Crystal	Symmetry	System	Method	Result	experimental value
SrZrSe₃	P6₃/mmc	P = 1 GPa	r2SCAN	lattice constant a 7.040 Å; lattice constant c 6.356 Å; density 5.061 g/cm³; mean distance to the nearest neighbour 2.838 Å; shortest distance from Zr to its first shell of neighbours 2.667 Å; longest distance from Zr to its first shell of neighbours 2.667 Å	-
β-ZrSi	Cmcm	-1.5% biaxial strain in the (010) plane	PBE	lattice constant a 3.718 Å; lattice constant b 10.02 Å; lattice constant c 3.709 Å; density 5.734 g/cm³; mean distance to the nearest neighbour 2.572 Å; shortest distance from Zr to its first shell of neighbours 2.712 Å	ZrSi (Cmcm): a = 3.752, b = 9.9, c = 3.749 Å (powder, Debye-Scherrer X-ray diffraction, on the paper's own axes); unstrained ZrSi (phase not stated): density 5.65 g/cm³ (X-ray)
ScInAlN₃	P4mm	-	PBEsol	lattice constant a 3.142 Å; lattice constant c 13.23 Å; density 5.817 g/cm³; mean distance to the nearest neighbour 2.138 Å	-
GeSb2S2Te2	R3m	+1% biaxial strain in the (0001) plane	rev-vdW-DF2	lattice constant a 4.115 Å; lattice constant c 39.00 Å; density 5.535 g/cm³; mean distance to the nearest neighbour 2.843 Å; shortest distance from Te to its first shell of neighbours 2.965 Å; longest distance from Te to its first shell of neighbours 3.285 Å	-
SrCaTi₂O₆	I4̄2m	-	r2SCAN	lattice constant a 5.432 Å; lattice constant c 7.829 Å; density 4.593 g/cm³; mean distance to the nearest neighbour 2.066 Å; shortest distance from O to its first shell of neighbours 1.953 Å; longest distance from O to its first shell of neighbours 1.957 Å	-
In₃GaAl₂Sb₆	Cm	(100)-plane biaxial strain: -0.8%	PBEsol	lattice constant a 14.91 Å; lattice constant b 4.449 Å; lattice constant c 12.55 Å; density 5.274 g/cm³; mean distance to the nearest neighbour 2.692 Å; shortest distance from Ga to its first shell of neighbours 2.643 Å	-
W3MoSe4Te4	Pmm2	-	PBE+D3(BJ)	lattice constant a 3.388 Å; lattice constant b 13.36 Å; lattice constant c 5.855 Å; density 9.233 g/cm³; mean distance to the nearest neighbour 2.593 Å; shortest distance from W to its first shell of neighbours 2.529 Å	-
K₃RbSeTe₄	Imm2	(001)-plane biaxial strain: -1%	PBE	lattice constant a 10.20 Å; lattice constant b 10.27 Å; lattice constant c 14.71 Å; density 3.418 g/cm³; mean distance to the nearest neighbour 3.078 Å; shortest distance from Rb to its first shell of neighbours 3.527 Å	-
HfZr2WC4	Cm	+0.5% uniaxial strain along [001]	PBEsol	lattice constant a 10.69 Å; lattice constant b 3.215 Å; lattice constant c 5.601 Å; density 10.39 g/cm³; mean distance to the nearest neighbour 2.241 Å; shortest distance from C to its first shell of neighbours 2.212 Å	-
NbReSi	P-62m	-	PBE	lattice constant a 6.866 Å; lattice constant c 3.316 Å; density 11.30 g/cm³; mean distance to the nearest neighbour 2.544 Å	a = 6.719, c = 3.485 Å (hexagonal ZrNiAl-type, 300 K, powder XRD)
WMo₃S₃Te₅	Pm	(001)-plane biaxial strain: -1.6%	rev-vdW-DF2	lattice constant a 5.736 Å; lattice constant b 3.339 Å; lattice constant c 14.07 Å; density 7.436 g/cm³; mean distance to the nearest neighbour 2.533 Å; shortest distance from Mo to its first shell of neighbours 2.405 Å	-
MgZn5S4Te2	P3m1	+4.5% biaxial strain in the (0001) plane	PBEsol	lattice constant a 4.149 Å; lattice constant c 19.34 Å; density 4.231 g/cm³; mean distance to the nearest neighbour 2.412 Å; shortest distance from Te to its first shell of neighbours 2.597 Å; longest distance from Te to its first shell of neighbours 2.777 Å	-
Cd₂Mn₂SeTe₃	Cm	(001)-plane biaxial strain: +1.5%	PBEsol	lattice constant a 14.77 Å; lattice constant b 4.508 Å; lattice constant c 7.555 Å; density 5.364 g/cm³; mean distance to the nearest neighbour 2.637 Å; shortest distance from Cd to its first shell of neighbours 2.653 Å	-
Zr₂Sn₂S₇Se	P3m1	P = 2 GPa	r²SCAN+D3(BJ)	lattice constant a 3.650 Å; lattice constant c 22.97 Å; density 4.532 g/cm³; mean distance to the nearest neighbour 2.564 Å; shortest distance from Se to its first shell of neighbours 2.671 Å; longest distance from Se to its first shell of neighbours 2.671 Å	-
MgHg₃S₃Se	Pm	(001)-plane biaxial strain: -1%	PBE	lattice constant a 6.862 Å; lattice constant b 4.205 Å; lattice constant c 7.387 Å; density 6.242 g/cm³; mean distance to the nearest neighbour 2.549 Å; shortest distance from Hg to its first shell of neighbours 2.574 Å	-
MnFe₂Ni₉	P3̄m1	-	PBE	lattice constant a 5.022 Å; lattice constant c 6.153 Å; density 8.585 g/cm³; mean distance to the nearest neighbour 2.499 Å; shortest distance from Fe to its first shell of neighbours 2.502 Å; longest distance from Fe to its first shell of neighbours 2.511 Å	-